Computed values

DFT (LDA) run on YFe6Ga6 (Immm) finished: DOS within ~0.4 eV of E_F = 0.592 states/eV per atom, spin polarization near the Fermi level = -25.83 %, maximum local spin moment = 1.997 μB; vs measured: YFe6Ga6 (alloy, I4/mmm): ordered moment = 1.68 μB (for Fe, 15 K, neutron powder diffraction)
r2SCAN+SOC run on LaPdCuZn (R3m), aluminum incorporated on the zinc sublattice, substituted fraction x = 1/8 finished: DOS within ~0.4 eV of E_F = 0.585 states/eV per atom